Simulation summary

formula	space group	functional	remark	mean atomic volume [Å3/atom]	lab value
Nb3Pd2	I4/mmm, no. 139	DFT-PBEsol	-	16.2	-
Hf2ZrTiO8	Imm2	MACE-MPA-0 (machine-learned potential)	-	12.4	-
LaScO3	R-3c	DFT-PBEsol	-	13.1	LaScO3 (Pnma): volume = 13.31 Å³/atom (diffraction)
VNi5	Cmmm	PET-OMat-S (machine-learned potential)	-	11.0	-
Ru4Rh3Ni	P-6m2	DFT-PBEsol	-	13.1	-
α-rubidium telluride	Pnma, no. 62	DFT-HSE06	-	47.0	-
MnCoO4	C2/m, no. 12	r2SCAN+D3(BJ)	-	10.3	-
Cu2ZrTe3	C2/m	PET-OMAD-S (machine-learned potential)	-	24.2	-
Pt5PdCu6	P2/m, no. 10	DFT-PBEsol	-	13.2	-
HfFe2Al	Immm, no. 71	HSEsol	doubtful: the run may have ended in a false, metastable or unconverged electronic or spin state	13.1	-
Ta2Nb2TiC5	C2/m, no. 12	DFT-r2SCAN	-	11.0	-
Ba2SrMg	P4mm	DFT-PBEsol	-	47.4	-
BaSnS3	C2/m, no. 12	DFT-r2SCAN	-	29.0	-
Pd5PtGe3	Amm2, no. 38	r2SCAN+SOC	-	15.1	-
Zr2TiRuN4	P21/m, no. 11	SevenNet-0 (machine-learned potential)	-	11.4	-
lanthanum yttrium oxide	R-3, no. 148	OFR2	-	15.7	-
BaSr2FeO5	Immm, no. 71	SevenNet-l3i5 (machine-learned potential)	-	15.3	-
LaRhBN	P4/nmm	DFT-r2SCAN	-	14.1	-
Sc2CSe	R3m, no. 160	PET-OMat-S (machine-learned potential)	-	21.3	-
MgZnS2	Cm, no. 8	DFT-PBEsol	-	20.8	-
Sn3Se4	C2/m, no. 12	DFT-r2SCAN	-	28.0	-
ZrPtSi	P-62m, no. 189	DFT-r2SCAN	-	16.4	ZrPtSi (Pnma): volume = 16.17 Å³/atom (295 K, diffraction)
Hf3NbCN2	Imm2, no. 44	DFT-PBEsol	-	13.0	-
Sc5Bi	Cmmm, no. 65	DFT-r2SCAN	-	24.2	-
RbTlO	C2/m, no. 12	DFT-PBEsol	-	25.0	-
K2LiAgTiS4	P1	DFT-r2SCAN	-	24.7	-
Mg2La3In4	C2/m, no. 12	DFT-r2SCAN	-	28.8	-
PtSbAs	P213	DFT-PBEsol	-	20.1	-
V3Cr3W2	C2, no. 5	DFT-PBEsol	doubtful: it relaxed to a cell whose proportions differ from the given one's by over 8%	12.9	-
FePd8Ni2	C2/m	EAM (force field)	-	13.9	-
Ba2Ca2Ag4Te3SF4	I4mm, no. 107	DFT-r2SCAN	-	22.1	-
V2MoB4	Immm	PET-OMat-S (machine-learned potential)	-	9.0	-